Calculated properties

Crystal; Space group; System; lab value; Theory; Enthalpy of formation [eV/atom]
barium hafnium tungsten oxide (BaHfWO6); P-1; -; -; r2SCAN; -3.01
In2Ge2Te5; P1; -; -; r2SCAN+rVV10; -0.21
FeCoAl2 intermetallic; Fm-3m; no spin; -; r2SCAN; -0.33
titanite-type CaSi2O5; -; -; CaSi2O5 (P-1): formation enthalpy = -2483 kJ/mol (by high-temperature oxide melt calorimetry); r2SCAN; -3.12
cesium indium oxide (CsInO2); I-42d; -; -; r2SCAN; -1.68
Tc2Al intermetallic; I4/mmm; -; -; r2SCAN; -0.46
NaRu(OH)6; R-3; -; -; r2SCAN+rVV10; -1.17
TiSe2; R3m; -; -; r2SCAN+rVV10; -1.26
zinc scandium oxide (ZnScO2); P-6m2; -; -; r2SCAN; -2.58
rubidium fluoride; Cmcm; -; RbF (Fm-3m): formation enthalpy = -131.9 kcal/mol, or -2.86 eV/atom (298 K); r2SCAN; -2.81
SnGeSiS6; P2_1/c; -; -; r2SCAN+rVV10; -0.54
Co5Ni3 intermetallic; Im-3m; -; -; r2SCAN; 0.09
manganese chromate; Cmmm; -; -; r2SCAN+U; -1.93
Mg3SbP; C2/m; -; -; HSE06+D3; -0.60
gold ruthenium oxide (Au2RuO5); P2_1/c; -; -; r2SCAN+rVV10; -0.52
palladium tin oxide (Pd3SnO5); P2/m; -; -; r2SCAN+rVV10; -1.01
aluminum molybdenum nitride (AlMo4N8); P-3; no spin; -; r2SCAN; -0.48
FeNi4 intermetallic; I4/m; -; -; r2SCAN; -0.06
manganese selenide (Mn7Se8); P-4m2; -; -; r2SCAN; -0.77
zinc tin antimonide; I-42d; -; -; r2SCAN+rVV10; -0.08
NiGaSbS4; R-3m; -; -; r2SCAN+rVV10; -0.51
chromium rhenium fluoride (CrReF7); P2_1; -; -; r2SCAN+U+rVV10; -2.51
K2Nb3SbO11; P-1; -; -; r2SCAN; -2.54
Bi2PoTe2; C2/m; -; -; r2SCAN+rVV10; -0.24